crystal; symmetry; case; theory; remark; cell volume per atom [Å3/atom]; experiment
Mn4Fe2AlGa; Pmmm; -; DFT (PBEsol); -; 11.6; -
Mg4HgTe5; R-3m; -; DFT (PBEsol); -; 26.2; -
SrAuAs; P-6m2; +1.2% equibiaxial strain in (0001); DFT-LDA; -; 24.1; -
Zn5MnPt6; Immm; -; DFT (PBEsol); not the ground state; 14.0; -
AgCd5; I4/mcm; -; DFT (PBEsol); -; 21.2; -
C16H11BrO; P21/c; -; r²SCAN+D3(BJ)-ATM; -; 10.4; volume = 10.64 Å³/atom (153 K, diffraction)
Ta3Zr3VBi2; P-62m; -; HSE12; -; 20.5; -
ScTiCo2; P4/mmm; -; PET-OMat-S (machine-learned potential); -; 14.2; -
Rb2InBiI6; Fm-3m; -; DFT (PBEsol); -; 47.0; -
MgGaF5; C2/c; -3.6% equibiaxial strain in (100); r2SCAN meta-GGA; -; 10.9; -
NiAu2InBi; P3m1; -; HSE06 hybrid DFT; -; 22.7; -
Ga8P3Sb5; P3m1; -; BEEF-vdW; -; 26.9; -
TiCoCu; I4mm; 2.5 GPa; DFT (PBEsol); -; 12.1; -
Ni3AgSb2Bi; Cm; -; r2SCAN meta-GGA; -; 18.2; -
AlBiS; Cmc21; -; r2SCAN meta-GGA; -; 27.6; -
ytterbium monoselenide; Pm-3m; -; SevenNet-l3i5 (machine-learned potential); -; 23.0; YbSe (Fm-3m): volume = 22.67 Å³/atom (diffraction)
Ti2MnPt2CoAl2; P-4m2; -; HISS; doubtful; 13.7; -
Ta5Nb5Mn2; Pmm2; Pmm2 order with 41% unlike pairs; r2SCAN meta-GGA; -; 16.8; -
Ge3Sn2SeTe4; Imm2; +3% equibiaxial strain in (001); HSE06 hybrid DFT; -; 29.8; -
Mg2ScWO6; R3; -; SevenNet-0 (machine-learned potential); -; 11.3; -
Pd2Ge3; P63/mmc; -; r2SCAN meta-GGA; -; 17.6; -
La5PSb4; I4/mmm; +2.4% equibiaxial strain in (001); DFT (PBEsol); -; 33.6; -
PbLaBiZrO6; R3; -; DFT (PBEsol); -; 15.7; -
C9Fe3O9Te2; P-1; -; r²SCAN+rVV10+SOC; -; 16.3; volume = 17.23 Å³/atom (diffraction)
Y12AlSn3; P4/mmm; -; r2SCAN meta-GGA; -; 28.0; -
MgRh4Al3; I4/mmm; -; r2SCAN meta-GGA; -; 13.5; -
Fe3Pt2Pd3; P-4m2; +3% equibiaxial strain in (001); EAM (force field); -; 13.5; -
Ga3Al2N3P2; Cm; -; PET-OMat-S (machine-learned potential); -; 14.5; -
Hg3Pb4S3Se4; R3m; -; DFT (PBEsol); -; 24.7; -
Os3Al; Fm-3m; -; PET-OMat-S (machine-learned potential); -; 14.4; -
SiS; Cmc21; +1.5% uniaxial strain along [100]; HSE06+D3(BJ); -; 21.5; -
LiIn5S4Se4; P-42m; -; OFR2; -; 26.1; -